First-principles data

[SevenNet-0 (machine-learned potential)] stannite Cu2ZnGeS4 [I-42m]: heat of formation = -0.46 eV atom⁻¹
[Tersoff (force field)] 4H-SiC, (10-10) in-plane biaxial strain of -0.5%: cell volume per atom = 10.0 Å^3/atom [lab value: unstrained SiC (R3m): volume = 10.36 Å³/atom (diffraction)]